Calculated properties

Task: estimate the DFT-r2SCAN result for hexagonal MgFe6Ge6 (P6/mmm, no. 191).
Answer: D(E) averaged from about 0.4 eV below to about 0.4 eV above EF 0.452 states/eV per atom, spin polarisation of the electronic states near the Fermi level -18.43 % and max. atomic spin moment ms 2.452 μB
When it is measured, the ordered moment is 1.59 μB (for Fe, powder neutron diffraction).

Q: What does DFT-PBEsol give for a (311)-oriented surface of L12 Pt3Al (7.0 Å slab)?
A: The D(E) averaged from about 0.2 eV below to about 0.2 eV above EF is 0.705 states/eV per atom.

Q: What does DFT-PBEsol give for monoclinic MnPtNi4 (P2/m, no. 10)?
A: The D(E) averaged from about 0.4 eV below to about 0.4 eV above EF is 1.215 states/eV per atom, the spin polarisation of the electronic states near the Fermi level is -20.33 %, the polycrystalline shear modulus in the Voigt-Reuss-Hill approximation is 107.1 GPa, the Hill Young's modulus EH is 276.6 GPa, the max. atomic spin moment ms is 3.250 μB and the Poisson's ratio νH in the Hill approximation is 0.292.

Q: What does DFT-PBEsol give for orthorhombic Sr3CaRh2Ag2N2 (Fmmm, no. 69)?
A: The D(E) averaged from about 0.4 eV below to about 0.4 eV above EF is 0.387 states/eV per atom, the polycrystalline shear modulus in the Voigt-Reuss-Hill approximation is 37.99 GPa, the Hill Young's modulus EH is 97.23 GPa, the highest zone-center phonon frequency of the computed cell is 813.7 cm-1, the energy of mixing ΔE_mix (reference states: Ca2RhAgN and Sr2RhAgN, both in space group P4/mmm) is 10.47 meV atom⁻¹ and the Poisson's ratio νH in the Hill approximation is 0.280.